Ga₇P₂As₂Sb₃ (R3m, #160)
functional: PBEsol
volume: 24 Å³/atom

ordered Zr₀.₅Ti₀.₅NbN₂ (Pmm2, #25)
functional: MACE-MPA-0 (machine-learned potential)
bulk modulus: 287 GPa

Y2W2Se9 (P-1)
functional: PBEsol
shear modulus (Hill average): 18.66 GPa
Young's modulus (Hill average): 48.03 GPa
Poisson's ratio (Hill average): 0.287
longitudinal speed of sound in a polycrystal: 3.089 km/s
transverse speed of sound in a polycrystal: 1.689 km/s

TaNi5 (F-43m), +2.4% uniaxial strain along [111], other dimensions held
functional: EAM (force field)
lowest optical phonon at the zone centre (negative if imaginary): -33.71 cm⁻¹

Mg4Au4GaSn3 (P-43m)
functional: r²SCAN+rVV10
remark: doubtful: it includes the strain energy of another functional's geometry
energy of formation: -0.5 eV/atom

NbW4Mo (P3m1)
functional: HSE06
remark: doubtful
density of states within about 0.2 eV of the Fermi level: 0.349 states/eV per atom

4H-germanium (P6₃/mmc, #194)
functional: PET-OMat-S (machine-learned potential)
remark: without LO-TO splitting
top optical phonon: 277 cm-1
measured: Ge (Fd-3m): highest zone-centre phonon = 301 cm⁻¹ (Raman spectroscopy)

wurtzite gallium(III) phosphide (P6₃mc, #186)
functional: PET-MAD-S 1.6 (machine-learned potential)
volume: 20 Å³/atom
measured: GaP (F-43m): volume = 20.24 Å³/atom (diffraction)

Cs3Au2I (Immm), -2% uniaxial strain along [001]
functional: PBEsol
volume: 49 Å³/atom

ordered SnS₁.₇₅Se₀.₂₅ (R3m, #160)
functional: PET-OMat-S (machine-learned potential)
remark: without LO-TO splitting
top optical phonon: 301 cm-1

CsTlLi₂Sn₂S₄ (Cm, #8)
functional: PBEsol
density: 4.576 g/cm³
mean distance to the nearest neighbour: 2.591 Å
lattice constant a: 14.90 Å
lattice constant b: 3.916 Å
lattice constant c: 9.438 Å
β of the conventional cell: 109.2 °

ordered SrS₀.₂₅Se₀.₇₅ (R3̄m, #166)
functional: GW (G0W0@r²SCAN)
theoretical smallest direct gap: 4.373 eV

CdZnGe2Bi4 (I-4)
functional: LDA
theoretical band gap: 0.0 eV

V₂MoRu (Fm3̄m, #225)
functional: mBEEF
theoretical band gap: 0.0 eV

Cd₂Be₃STe₄ (R3m, #160)
functional: PBEsol
hole mass (harmonic mean over directions): 0.367 m_e
shear modulus (Hill average): 26.29 GPa
Young's modulus (Hill average): 67.95 GPa
elastic constant C11: 90.75 GPa
elastic constant C12: 33.21 GPa

Sn₂PbTe₃ (P6₃22, #182)
functional: HSE06
energy of formation: -0.3 eV/atom

Mg₂Sc₂Au₄B (I4/mmm, #139)
functional: PBEsol
volume: 17 Å³/atom

CaYTiPt2 (I-4m2)
functional: SCAN+rVV10
volume: 22 Å³/atom

Cu3Ni (P63/mmc), on the lattice of Cu3Al
functional: MS-B86bl
density of states within about 0.2 eV of the Fermi level: 0.532 states/eV per atom

MgTeO₄ (I4̄, #82), in the unit cell of MgSeO₄
functional: HSE06+BSE
binding energy of the lowest direct exciton: 2.694 eV
energy of the lowest bright exciton: 3.304 eV

In₈SnPb (C2/m, #12), -2.4% isotropic strain within the (010) plane
functional: optB88-vdW
density of states within about 0.2 eV of the Fermi level: 0.453 states/eV per atom

CsBrF₂ (Pnnm, #58), external pressure of 6 GPa
functional: PBEsol
remark: without LO-TO splitting
top optical phonon: 455 cm-1

K2TiO3 (Imm2)
functional: HSE06
theoretical smallest direct gap: 4.999 eV

BiRhI₆ (C2, #5)
functional: LDA
theoretical smallest direct gap: 1.169 eV